First-principles data

* HfO2 in Pca21, +0.8% uniaxial strain along [100]: GGA-PBEsol (remark: without LO-TO splitting) highest zone-center phonon frequency 724 cm⁻¹ [experimental value: unstrained HfO2 (P21/c): highest zone-centre phonon 773 cm⁻¹ (Raman scattering)]
* alpha-quartz SiO₂: GGA-PBE computed smallest direct gap 6.963 eV [experimental value: SiO2 (P42/mnm): optical gap 8.75 eV (single crystal, 290 K, optical absorption threshold)]
* HfSnO4 in I41/a: MACE-MPA-0+D3(BJ) (machine-learned potential) energy relative to the P-4m2 structure -26.36 meV/atom
* Pt₆CoFe in P4mm: GGA-PBE (remark: doubtful: it includes the strain energy of another functional's geometry) formation energy -0.11 eV per atom
* GeSe, atomically thin sheet, ε_biax = +1.5% in plane: DFT-LDA (remark: without LO-TO splitting) highest zone-center phonon frequency 243 cm⁻¹
* B3N2P in Imm2, +1.6% uniaxial strain along [100], other dimensions held: DFT-LDA mean electron effective mass 0.31 electron masses
* SnZr₂HfSe₈ in Cm: PBE+D3(BJ) formation energy -1.07 eV per atom
* GeSb₂SeTe₃, atomically thin sheet, ε_biax = +0.5% in plane: HSE06@PBE computed smallest direct gap 0.755 eV
* cotunnite-type ZrO₂ in Pnma: r²SCAN lowest optical phonon at the zone centre (negative if imaginary) 112.2 cm⁻¹, mean electronic relative permittivity 5.763, long-wavelength refractive index (mean over directions) 2.401 [experimental value: ZrO2 (phase not stated): electronic permittivity 4.8 (refractive index squared), refractive index 2.05 (at 525 nm, approximate, for 500-550 nm)]
* ordered InSe₀.₁₂₅S₀.₁₂₅Te₀.₇₅ in Cmm2, +3% [010] uniaxial strain: GGA-PBE (remark: doubtful: the gap is so narrow that the bands may be crossed or inverted) computed smallest direct gap 0.054 eV
* 2-MnP₄: PET-OMat-S (machine-learned potential) energy relative to the I4/mmm structure -565.8 meV/atom
* Cu₃PS₂Se₂ in C2, applied [100]–[010] shear of +2.25%: PET-OMat-S (machine-learned potential) (remark: without LO-TO splitting) highest zone-center phonon frequency 413 cm⁻¹
* WNbTaC₃ in P3m1: PET-OMat-S (machine-learned potential) (remark: without LO-TO splitting) highest zone-center phonon frequency 634 cm⁻¹
* RuPtNi2Ge4 in Pm: MACE-MPA-0 (machine-learned potential) (remark: without LO-TO splitting) highest zone-center phonon frequency 261 cm⁻¹
* CoNi3Si8 in Cmmm, +2% biaxial strain in the (001) plane: GGA-PBE lattice constant a 7.815 Å, lattice constant b 11.02 Å, lattice constant c 3.766 Å, density 4.708 g/cm³, mean distance to the nearest neighbour 2.344 Å, shortest distance from Co to its first shell of neighbours 2.326 Å
* ordered Sn₀.₂Si₀.₈C in R3m, -0.8% [11̄00] uniaxial strain: GGA-PBEsol energy relative to the unstrained cell 0.910 meV/atom, uniaxial stress, positive in tension -3.123 GPa